Simulation summary

Crystal, Space group, System, Method, Result, experiment
manganese bismuth telluride MnBiTe3, C2/m, -, rev-vdW-DF2, volume 29.9 Å³ per atom, -
MoCu intermetallic, P4/mmm, -, PET-OMAD-S (machine-learned potential), lowest optical phonon at the zone centre (negative if imaginary) 153.8 cm⁻¹, -
BiSb3Te6, -, two-dimensional structure, HSE06, calculated band gap 1.08 eV, -
cadmium mercury sulfide CdHgS2, P-4m2, -, r2SCAN, lowest optical phonon at the zone centre (negative if imaginary) 28.91 cm⁻¹, -
TlInAsBr, Fmmm, fixed TlInAsI cell, PBE, mean distance to the nearest neighbour 2.947 Å; mean distance from the Br site to its 2 nearest neighbours 2.870 Å, -
aluminum chloride, C2/m, -, PBE+D3(BJ), static permittivity 5.6, -
zirconium tetrachloride, P2/c, pressurized to 6 GPa, LDA, volume 20.9 Å³ per atom, ZrCl4 (Pa-3) at ambient pressure: volume = 27.48 Å³/atom (diffraction)
Al5P3As2, R3m, -, revPBE+D3(BJ), hole mass (harmonic mean over directions) 0.304 m_e, -